| crystal | symmetry | system | theory | result | experiment |
|---|---|---|---|---|---|
| cubic boron phosphide | - | at the r2SCAN geometry | GLLB-SC | theoretical smallest valence-to-conduction band separation at the same k-point 4.10 eV | BP (F-43m): smallest direct gap = 4.25 eV (film, photo- and electroreflectance) |
| dinickel boride | I4/mcm, no. 140 | - | DFT-PBE | formation energy per atom -0.29 eV per atom | formation enthalpy = -0.22 eV/atom (tetragonal, 298 K) |
| Heusler FeCo₂Ge | Fm3̄m, no. 225 | - | revPBE+D3 | cell length a 5.660 Å | a = 5.743 Å (powder X-ray diffraction) |
| zinc-blende ZnS | F-43m | - | OFR2 | theoretical band gap 2.28 eV | band gap = 3.67 eV (cubic, 298 K) |